First-principles data

| Compound | Space group | Case | Functional | Magnetic moment per atom [μB/atom] | observed |
|---|---|---|---|---|---|
| MnFe3 | P63/mmc | (0001) surface, 7.8 Å film | DFT-r2SCAN | 3.14 | - |
| CuFeSb | R3m, rhombohedral | - | DFT-r2SCAN | 0.93 | CuFeSb (P4/nmm): saturation moment per atom 0.5667 μB (polycrystal, 2 K, SQUID magnetometry) |